Calculated properties

1. tetrataenite (FeNi), +1.5% strain along the [100] axis, no transverse cell relaxation: GGA-PBEsol DOS within ~0.2 eV of E$_F$ 0.650 states/eV per atom, average Fermi velocity 4.547 10⁵ m/s, spin polarization around the Fermi energy -36.38 %, largest local spin magnetic moment μ$_{spin}$ 2.565 μ_B [experimental value: unstrained FeNi (alloy, Fm-3m): ordered moment 2.6 μB (for Fe, neutron diffuse scattering)]
2. CrMo$_2$TaN$_4$ (P3m1, no. 156), at p = 6 GPa: r2SCAN meta-GGA (remark: doubtful) DOS within ~0.2 eV of E$_F$ 0.387 states/eV per atom
3. hcp thallium metal, (0001) biaxial strain, ε = +0.5%: GGA-PBEsol DOS within ~0.2 eV of E$_F$ 0.414 states/eV per atom, average Fermi velocity 11.42 10⁵ m/s, ΔE vs. the undeformed cell 0.238 meV per atom, mean in-plane stress (negative in compression) 0.296 GPa
4. V$_2$Mn$_2$GeSi (P4mm, no. 99): GGA-PBE (remark: not the ground state) DOS within ~0.2 eV of E$_F$ 0.684 states/eV per atom, spin polarization around the Fermi energy -43.15 %, largest local spin magnetic moment μ$_{spin}$ 1.815 μ_B
5. L10 GaMn, (001) biaxial strain, ε = +0.5%: LAK DOS within ~0.2 eV of E$_F$ 0.556 states/eV per atom, average Fermi velocity 5.023 10⁵ m/s, spin polarization around the Fermi energy -9.95 %, largest local spin magnetic moment μ$_{spin}$ 3.047 μ_B
6. TaTiSiGe (Pmm2, no. 25): r2SCAN meta-GGA DOS within ~0.2 eV of E$_F$ 0.482 states/eV per atom
7. TaNbP2 (Pmm2): DFT-LDA DOS within ~0.2 eV of E$_F$ 0.189 states/eV per atom
8. B1 indium(III) nitride: optB88-vdW (remark: doubtful) DOS within ~0.2 eV of E$_F$ 0.032 states/eV per atom
9. Al$_3$Cu (C2/m, no. 12), [100] axis strained uniaxially by -1.2%: GGA-PBEsol DOS within ~0.2 eV of E$_F$ 0.340 states/eV per atom, ΔE vs. the undeformed cell 0.598 meV per atom, σ (uniaxial, tension positive) -1.024 GPa
10. VTi$_2$Zr$_2$N$_5$ (R$\bar{3}$m, no. 166), (0001) biaxial strain, ε = +1.6%: GGA-PBE DOS within ~0.2 eV of E$_F$ 0.521 states/eV per atom, ΔE vs. the undeformed cell 7.874 meV per atom, mean in-plane stress (negative in compression) 6.922 GPa
11. hexagonal nickel(II) selenide (P6$_3$/mmc, no. 194): GGA-PBEsol DOS within ~0.2 eV of E$_F$ 0.632 states/eV per atom, average Fermi velocity 4.240 10⁵ m/s
12. RhMnGe (P$\bar{6}$2m, no. 189), [1$\bar{1}$00] axis strained uniaxially by -1%: GGA-PBEsol DOS within ~0.2 eV of E$_F$ 0.527 states/eV per atom, spin polarization around the Fermi energy -39.54 %, largest local spin magnetic moment μ$_{spin}$ 3.470 μ_B, ΔE vs. the undeformed cell 0.667 meV per atom, σ (uniaxial, tension positive) -1.379 GPa
13. Sn$_2$SiC (R3m, no. 160), at p = 2 GPa: DFT-LDA DOS within ~0.2 eV of E$_F$ 0.374 states/eV per atom, average Fermi velocity 7.874 10⁵ m/s
14. Ti$_5$C$_2$N$_3$ (R$\bar{3}$m, no. 166): GGA-PBE DOS within ~0.2 eV of E$_F$ 0.289 states/eV per atom
15. Ti$_2$NbHfSi$_4$ (Pmmm, no. 47): GGA-PBEsol DOS within ~0.2 eV of E$_F$ 0.571 states/eV per atom
16. Sn3SiGe2 (Imm2): r2SCAN meta-GGA (remark: doubtful) DOS within ~0.2 eV of E$_F$ 0.052 states/eV per atom
17. In$_3$NSb$_2$ (Immm, no. 71), at p = 4.5 GPa: DFT-LDA DOS within ~0.2 eV of E$_F$ 0.305 states/eV per atom
18. PdCo$_2$ (P$\bar{3}$m1, no. 164): LDA (VWN) DOS within ~0.2 eV of E$_F$ 0.918 states/eV per atom, average Fermi velocity 3.597 10⁵ m/s, spin polarization around the Fermi energy -60.98 %, largest local spin magnetic moment μ$_{spin}$ 1.797 μ_B
19. OsK$_2$Cl$_4$Br$_2$ (Imm2, no. 44), at p = 0.5 GPa: GGA-PBEsol DOS within ~0.2 eV of E$_F$ 0.520 states/eV per atom, spin polarization around the Fermi energy -97.03 %, largest local spin magnetic moment μ$_{spin}$ 1.402 μ_B
20. Pb$_3$Sn$_2$Ge$_5$ (I$\bar{4}$m2, no. 119): GGA-PBE DOS within ~0.2 eV of E$_F$ 0.152 states/eV per atom, Hill shear modulus 21.23 GPa, polycrystalline Young's modulus (Hill) 53.86 GPa, C11 69.93 GPa, C12 17.66 GPa, C13 28.86 GPa
21. TiSnSe4, sheet: rSCAN (remark: doubtful) DOS within ~0.2 eV of E$_F$ 0.176 states/eV per atom
22. ZrCrCN (P4/mmm, no. 123): DFT-LDA (remark: not the ground state) DOS within ~0.2 eV of E$_F$ 0.658 states/eV per atom, average Fermi velocity 3.347 10⁵ m/s, spin polarization around the Fermi energy 55.07 %, largest local spin magnetic moment μ$_{spin}$ 2.158 μ_B
23. CaHfAg2Sn4 (P4/mmm), -1.5% uniaxial strain along [110]: r2SCAN meta-GGA DOS within ~0.2 eV of E$_F$ 0.380 states/eV per atom
24. ZnSiSb$_2$ (P3m1, no. 156): DFT-LDA DOS within ~0.2 eV of E$_F$ 0.281 states/eV per atom